Formula & Symmetry & System & Method & Remark & Result & measured \\
\hline
BNO$_4$ & I-4 & - & DFT (LDA) & - & volume 7.8 Å³ per atom & - \\
GdLuO3 & P3m1 & on the lattice of LaLuO3 & DFT-PBE & - & largest spin moment on one atom 6.771 μB & - \\
vanadium tungsten chromium nitride (VWCr$_2$N$_2$) & P4mm & - & DFT-PBE & doubtful & density 9.864 g/cm³; mean distance to the nearest neighbour 2.019 Å; lattice constant a 2.928 Å; lattice constant c 7.204 Å; mean distance from the V site to its 5 nearest neighbours 2.115 Å & - \\
10H-zinc sulfide & - & -3% equibiaxial strain in (10-10) & PET-OMat-S (machine-learned potential) & - & volume 19.5 Å³ per atom & unstrained ZnS (10-layer polytype, P63mc): volume = 19.76 Å³/atom (diffraction) \\
molybdenum titanium sulfide (MoTiS$_4$) & P-3m1 & - & SCAN & doubtful: it includes the strain energy of another functional's geometry & formation energy -1.12 eV per atom & - \\
BaCu2O2 & I41/amd & - & rigid-ion Morse (force field) & doubtful: it relaxed to a cell whose proportions differ from the given one's by over 8% & volume 16.0 Å³ per atom & volume = 16.48 Å³/atom (diffraction) \\
Cu$_2$AsCl & P-6m2 & P = 6 GPa & DFT (LDA) & - & density of states within about 0.4 eV of the Fermi level 0.272 states/eV per atom & - \\
Li2Zn2NP & R3m & - & SevenNet-0 (machine-learned potential) & without LO-TO splitting & highest zone-center phonon 471 cm⁻¹ & - \\
scandium tantalate & Cmmm & at the lattice parameters of AlTaO$_4$ & DFT-PBE & - & static dielectric constant 36.0 & - \\
CaMgF4 & P4/mmm & - & DFT-PBEsol & - & formation energy -3.62 eV per atom & - \\
Zn3CdSn2O8 & Pm & - & PBEsol0 & - & calculated smallest direct gap 2.937 eV & - \\
1T-zirconium diselenide & P-3m1 & at the lattice parameters of SnSe$_2$ & rev-vdW-DF2 & - & bulk modulus 29 GPa & - \\
CoCuAl2 & P4/mmm & -0.75% uniaxial strain along [100] & DFT-PBE & - & density of states within about 0.2 eV of the Fermi level 0.366 states/eV per atom; mean Fermi velocity 5.885 10⁵ m/s; spin polarisation near the Fermi level 2.78 %; largest spin moment on one atom 0.518 μB; energy relative to the unstrained cell 0.350 meV/atom; uniaxial stress, positive in tension -0.968 GPa & - \\
B3Al2P5 & C2 & - & DFT-PBE & - & mean distance from the P site to its first shell of neighbours 2.019 Å & - \\
Sr2ZrSnO6 & Amm2 & - & MACE-MPA-0 (machine-learned potential) & - & volume 14.3 Å³ per atom & - \\
tungsten molybdenum silicide (W$_2$MoSi$_6$) & C222 & +1.2% equibiaxial strain in (100) & DFT-PBEsol & - & energy relative to the unstrained cell 6.058 meV/atom; mean in-plane stress, positive in tension 6.032 GPa & - \\
Janus SnSSe & P3m1 & - & DFT (LDA) & - & shear modulus (Hill average) 23.94 GPa; Young's modulus (Hill average) 60.79 GPa; elastic constant C11 121.1 GPa; elastic constant C12 35.20 GPa; elastic constant C13 26.03 GPa & - \\
InSbNi$_2$O$_6$ & R3 & -3% equibiaxial strain in (0001) & DFT-PBEsol & - & largest spin moment on one atom 1.348 μB; energy relative to the unstrained cell 18.17 meV/atom; mean in-plane stress, positive in tension -8.712 GPa & unstrained InSbNi2O6 (trigonal corundum-related Ni3TeO6 type, R3): ordered moment = 1.89 μB (for Ni, 1.7 K, neutron powder diffraction) \\
ordered TiS$_{0.5}$Se$_{1.5}$ & - & two-dimensional (2D) nanosheet & DFT (LDA) & - & mean distance to the nearest neighbour 2.440 Å; height between the outermost atoms 3.126 Å; lattice constant a 3.392 Å; lattice constant b 5.907 Å; mean distance from the Ti site to its 6 nearest neighbours 2.479 Å & - \\
strontium zinc nitride (Sr$_2$ZnN$_2$) & I4/mmm & +2% equibiaxial strain in (100), other strain components zero & DFT-PBEsol & - & lowest optical phonon at the zone centre (negative if imaginary) 107.7 cm⁻¹ & - \\
zirconium nickel silicide (ZrNiSi$_2$) & Pmn2$_1$ & -0.5% equibiaxial strain in (010) & DFT-PBEsol & - & lattice constant a 3.826 Å; lattice constant b 5.667 Å; lattice constant c 5.154 Å; density 6.125 g/cm³; mean distance to the nearest neighbour 2.437 Å; shortest distance from Ni to its first shell of neighbours 2.340 Å & - \\
strontium aluminum selenide (SrAl$_2$Se$_4$) & Cccm & - & HSE06@PBE & - & calculated smallest direct gap 4.010 eV & - \\
silver gold nitride (AgAu$_2$N) & P4/mmm & +0.5% equibiaxial strain in (001) & DFT-PBE & doubtful: it includes the strain energy of another functional's geometry & energy relative to the unstrained cell -4.399 meV/atom & - \\
calcium hafnium tin oxide (Ca$_2$HfSnO$_6$) & Amm2 & - & RPBE & doubtful: it includes the strain energy of another functional's geometry & formation energy -2.55 eV per atom & - \\